SnPbI$_{6}$ (space group R3) by PBE+D3(BJ) → shear modulus (Hill average) 5.50 GPa, Young's modulus (Hill average) 14.31 GPa, elastic constant C11 19.92 GPa, elastic constant C12 7.75 GPa, elastic constant C13 8.05 GPa
Nb$_{3}$TaP$_{4}$ (space group Pm) by MACE-MPA-0 (machine-learned potential) → shear modulus (Hill average) 43.61 GPa, Young's modulus (Hill average) 109.0 GPa
Nb$_{2}$SrBaO$_{6}$ (space group P4/mmm) by SevenNet-l3i5 (machine-learned potential) → shear modulus (Hill average) 72.64 GPa, Young's modulus (Hill average) 190.5 GPa, elastic constant C11 318.3 GPa, elastic constant C12 94.86 GPa, elastic constant C13 92.57 GPa, elastic constant C33 316.3 GPa
AlSc$_{3}$Si (space group Pm-3m) by PBE → shear modulus (Hill average) 40.51 GPa, Young's modulus (Hill average) 99.74 GPa, elastic constant C11 171.2 GPa, elastic constant C12 7.09 GPa, elastic constant C44 24.19 GPa, Poisson's ratio (Hill average) 0.231
GeSi$_{5}$ (space group I-4m2) by PBEsol → shear modulus (Hill average) 60.29 GPa, Young's modulus (Hill average) 147.7 GPa, elastic constant C11 177.9 GPa, elastic constant C12 32.19 GPa, elastic constant C13 59.08 GPa
AlGa5N6 (space group Cm) by PET-OMAD-S (machine-learned potential) → shear modulus (Hill average) 103.4 GPa, Young's modulus (Hill average) 261.4 GPa, Poisson's ratio (Hill average) 0.265, Vickers hardness (empirical estimate) 15.61 GPa, longitudinal speed of sound in a polycrystal 7.549 km/s, transverse speed of sound in a polycrystal 4.271 km/s
TaLaBa$_{2}$O$_{6}$ (space group C2/m) by PBEsol → shear modulus (Hill average) 44.28 GPa, Young's modulus (Hill average) 119.4 GPa, Poisson's ratio (Hill average) 0.349, longitudinal speed of sound in a polycrystal 5.131 km/s, transverse speed of sound in a polycrystal 2.473 km/s
MoW$_{3}$Te$_{8}$ (space group Pmm2) by MACE-MPA-0+D3(BJ) (machine-learned potential) → shear modulus (Hill average) 26.71 GPa, Young's modulus (Hill average) 67.02 GPa, Poisson's ratio (Hill average) 0.254
Hf2Ti3Mo3N8 (space group Pm) by PET-MAD-S 1.6 (machine-learned potential) → shear modulus (Hill average) 117.9 GPa, Young's modulus (Hill average) 308.9 GPa, Poisson's ratio (Hill average) 0.310, longitudinal speed of sound in a polycrystal 6.887 km/s, transverse speed of sound in a polycrystal 3.616 km/s, elastic Debye temperature 552.3 K
WNb$_{2}$ZrN$_{4}$ (space group Cm) by MACE-MPA-0 (machine-learned potential) → shear modulus (Hill average) 118.6 GPa, Young's modulus (Hill average) 313.7 GPa, Poisson's ratio (Hill average) 0.322, longitudinal speed of sound in a polycrystal 6.851 km/s, transverse speed of sound in a polycrystal 3.508 km/s, elastic Debye temperature 524.0 K
Ta$_{2}$HfC$_{3}$ (space group C2/m) by PET-OMat-S (machine-learned potential) → shear modulus (Hill average) 190.1 GPa, Young's modulus (Hill average) 466.7 GPa
c-HfO$_{2}$ by PET-OMat-S (machine-learned potential) → shear modulus (Hill average) 116.3 GPa, Young's modulus (Hill average) 301.6 GPa, elastic constant C11 559.5 GPa, elastic constant C12 91.24 GPa, elastic constant C44 69.82 GPa, Poisson's ratio (Hill average) 0.297; vs experiment: HfO2 (P21/c): shear modulus 109.2 GPa (powder, sonic resonance at room temperature); HfO2 (monoclinic, P21/c): Young's modulus 240 GPa (298 K); HfO2 (phase not stated): Poisson's ratio 0.2
Sn$_{3}$SSe$_{2}$ (space group Immm) by PBEsol → shear modulus (Hill average) 31.83 GPa, Young's modulus (Hill average) 80.53 GPa, Poisson's ratio (Hill average) 0.265, longitudinal speed of sound in a polycrystal 4.095 km/s, transverse speed of sound in a polycrystal 2.315 km/s, elastic Debye temperature 260.6 K
Ni$_{2}$Co$_{2}$SiGe (space group P-6m2) by PET-OMat-S (machine-learned potential) → shear modulus (Hill average) 63.59 GPa, Young's modulus (Hill average) 172.6 GPa, elastic constant C11 311.2 GPa, elastic constant C12 219.5 GPa, elastic constant C13 108.3 GPa, elastic constant C33 325.4 GPa
Cr$_{4}$TiC$_{5}$ (space group R-3m) by PET-OMat-S (machine-learned potential) → shear modulus (Hill average) 167.0 GPa, Young's modulus (Hill average) 414.6 GPa, elastic constant C11 484.2 GPa, elastic constant C12 154.7 GPa, elastic constant C13 167.9 GPa, elastic constant C33 457.2 GPa
BaNi4PbSi2 (space group P-6m2) by SevenNet-0 (machine-learned potential) → shear modulus (Hill average) 23.37 GPa, Young's modulus (Hill average) 62.91 GPa, elastic constant C11 136.6 GPa, elastic constant C12 79.43 GPa, elastic constant C13 37.73 GPa, elastic constant C33 76.80 GPa